When the (110) face of Ti2MoAu in Fm-3m (11.1 Å thick) is calculated with TM, the vacuum work function is 4.53 eV.
When Pb2FeTaO6 in Amm2 is calculated with HISS (remark: not the ground state), the calculated widest gap in the density of states around E_F is 3.179 eV, the calculated ε(lowest unoccupied) − ε(highest occupied) is 3.179 eV and the maximum spin magnetic moment on a single atom is 4.192 μB. Experimentally, Pb2FeTaO6 (alloy, R3m) has an ordered moment of 3.08 μB (for Fe, 10 K, neutron powder diffraction).
We ran r2SCAN meta-GGA on a neutral N interstitial in Ti3In in Fm-3m (32-atom cell) (remark: doubtful) and found that its net spin magnetic moment per cell is 20.78 μB.
We ran PET-OMat-S (machine-learned potential) on Fe2Al in I4/mmm and found that its atomic volume is 12.1 Å³/atom.
We ran r2SCAN meta-GGA on the (100) face of SrPd4In6 in I-42m (10.5 Å thick) and found that its vacuum work function is 4.18 eV.
When the (100) surface of FrTl2Cl3 in I4/mmm (4.7 Å film) is calculated with GGA-PBEsol, the surface energy γ is 0.11 J m⁻².
When the (010) face of Ba3LaO4 in C2/m (5.7 Å thick) is calculated with r2SCAN meta-GGA, the vacuum work function is 2.34 eV.
When a (010) film of MnB4 (about 11 Å thick, with Al for the outermost B) is calculated with HSE06 hybrid DFT (remark: doubtful), the magnetic moment is 0.16 μB/atom.